monoclinic NpNa2SbTe4 in P2/m; r²SCAN+rVV10; net magnetization: 0.00 μB/atom
Sc6Co2Bi in Immm; r²SCAN; net magnetization: 0.00 μB/atom
monoclinic Ac2Ce3LaN6 in C2/m; r²SCAN; net magnetization: 0.00 μB/atom
rhombohedral ZnFe8Hf3 in R3m; r²SCAN; net magnetization: 1.28 μB/atom
MgAuF6 in R-3; r²SCAN; net magnetization: 0.12 μB/atom
U2O5 in C2/c; r²SCAN+U; net magnetization: 0.00 μB/atom
double perovskite PtNiLa2O6; r²SCAN+U; net magnetization: 0.00 μB/atom
Mn2NiPt9 in P4/mmm; r²SCAN; net magnetization: 0.92 μB/atom
Pb2MnNpO6 in P21/c; r²SCAN+U; net magnetization: 0.60 μB/atom
Sr2NiTaO6 in I4/m; r²SCAN+U; net magnetization: 0.00 μB/atom
Co2MnAl in Fm-3m; r²SCAN; net magnetization: 1.03 μB/atom [observed: saturation moment per atom 1.018 μB]
trigonal OsLiKBr6 in P-31c; r²SCAN+rVV10; net magnetization: 0.22 μB/atom
Cs2Ni3CoF12 in C2/m; r²SCAN+U; net magnetization: 0.06 μB/atom
Sr12Pd5In in Immm; r²SCAN; net magnetization: 0.07 μB/atom
K2IrH6 in Fm-3m; r²SCAN; net magnetization: 0.11 μB/atom
Co2NiPt8 in C2/m; r²SCAN; net magnetization: 0.68 μB/atom
tetragonal SnScLa in P4/nmm; r²SCAN; net magnetization: 0.63 μB/atom
orthorhombic ULaRbS4 in Imma; r²SCAN+rVV10; net magnetization: 0.00 μB/atom
Ba2CrTe3 in Pnma; r²SCAN+rVV10; net magnetization: 0.67 μB/atom
YbSbO4 in P-1; r²SCAN; net magnetization: 0.17 μB/atom
tetragonal Ce5Si4 in P41212; r²SCAN; net magnetization: 0.83 μB/atom
FePd5Cu4 in P4/mmm; r²SCAN; net magnetization: 0.40 μB/atom
Li2CeSbS4 in Imma; r²SCAN; net magnetization: 0.12 μB/atom
orthorhombic Co5YP3 in Pnma; r²SCAN; net magnetization: 0.00 μB/atom